crystal, space group, system, expt., method, remark, result
wolframite-type GaNbO4, -, -, GaNbO4 (C2): volume = 12.59 Å³/atom (diffraction), MACE-MPA-0 (machine-learned potential), -, volume 11.1 Å3/atom
wolframite-type MnMoO4, P2/c, -, -, GGA-PBEsol, -, net magnetic moment μ 0.83 Bohr magnetons per atom
tetragonal As1 Bi1 Ga1 In1, P-4m2, "SL with (m, n) = (2, 2)", -, GGA-PBEsol, -, mean density of states in a window of roughly ±0.4 eV centred on EF 0.136 states/eV per atom; G_VRH 20.08 GPa; E_Hill 52.80 GPa; elastic constant C11 76.73 GPa; elastic constant C12 28.40 GPa; elastic constant C13 37.16 GPa
V2Cu2AlIn, P4mm, 1 + 1 superlattice, -, r²SCAN, -, crystallographic density Dx 7.176 g/cc; mean nearest-neighbour (NN) spacing 2.558 Å; length of lattice vector a 3.123 Å; c-axis lattice parameter 8.795 Å; average distance from Al to its 14 nearest neighbors 2.784 Å; average distance from In to its 14 nearest neighbors 2.921 Å
trigonal ordered K0.5Na0.5CuTe0.5Se0.5, P3m1, "SL with (m, n) = (1, 1)", -, GGA-PBEsol, -, E_form -0.55 eV atom⁻¹
tetragonal Mg2 Pt3 Ta1, P4/mmm, -, -, DFT-LDA, -, mean density of states in a window of roughly ±0.4 eV centred on EF 0.416 states/eV per atom
monoclinic ordered KAlSe0.5S1.5, Cm, -, -, PET-OMAD-S+D3(BJ) (machine-learned potential), -, bulk modulus 59 GPa
orthorhombic Ba1 Cu1 Li1 O2, Imma, "SL with (m, n) = (1, 1)", -, rigid-ion Morse (force field), doubtful: it relaxed to a cell whose proportions differ from the given one's by over 8%, bulk modulus 51 GPa